r2SCAN+rVV10 predicts that Cu2InAlSe3S in P1 has a volume of 21.9 Å³ per atom. HSE06 predicts that Cs2LiTbCl6 in Fm-3m (remark: 4f levels left out) has a computed least direct gap of 6.37 eV. RPBE gives the (010) surface of Na2MnAs2 in Ibam (remark: on (010), next to As, Mn and Na) a barrier to splitting adsorbed N2 in RPBE of 2.31 eV, a barrier to splitting gaseous N2 in RPBE of 2.24 eV, an energy of N2's fragments side by side in RPBE of 1.65 eV and a transition-state energy for splitting N2 in RPBE of 2.235 eV. r2SCAN predicts that BaCuO2 in Cmcm has an energy of formation of -1.86 eV per atom. HSE06 predicts that BaGa2GeSe6 in P1 has a computed least direct gap of 2.85 eV and a computed band gap with spin-orbit coupling of 2.76 eV. Experimentally, BaGa2GeSe6 (R3) has a band gap of 2.38 eV. Experimentally, BaGa2GeSe6 (alloy, R3) has a band gap of 2.22 eV. r2SCAN+rVV10 predicts that Y2Ag2InSn in P3m1 has a volume of 23.6 Å³ per atom. HSE06 gives BaMgO2 in Cmcm a least vertical distance from the electrons' band to the next, near its edge, in HSE06, up to 5 eV of 1.37 eV. the study of adsorption in HSE06+D4 (starting from r2SCAN's structures) gives the tetragonal Mo2B (001) surface in I4/mcm an adsorption energy of H by HSE06+D4 of -1.21 eV. PBEsol gives Hf5NiSn3 in P63/mcm (compare: mixture) a band gap in PBEsol of 0.00 eV. the study of a defect (r2SCAN+rVV10, against HSE06's band edges) gives interstitial Cu in InSiAs in Imm2 a defect's formation energy in mid-gap, under the growth that favours it of 1.54 eV and an interstitial's formation energy in mid-gap, from its element of 1.43 eV. the study of adsorption in HSE06+D4 (starting from r2SCAN's structures) gives the (100) surface of TlAgTe in Pnma an adsorption energy of O by HSE06+D4 of 2.06 eV, an adsorption energy of S by HSE06+D4 of 0.53 eV and an adsorption energy of O less that of S by HSE06+D4 of 1.529 eV. r2SCAN predicts that the TaBO4 (101) surface in I41/amd has an ionization potential of 7.48 eV. r2SCANh gives Mg32GeC15 in Im-3m an energy of formation of 0.17 eV per atom. r2SCAN predicts that VFe14Al in Cmmm has a largest atomic moment of 2.83 μB, a magnetisation of 2.06 T and a size of the spin polarisation at Fermi level of 23 %. r2SCAN+rVV10 predicts that the B1 HfN (100) surface has a surface energy of 1.98 J/m². r2SCAN predicts that Zr5Ga6 in Cmmm has a computed band gap of 0.00 eV.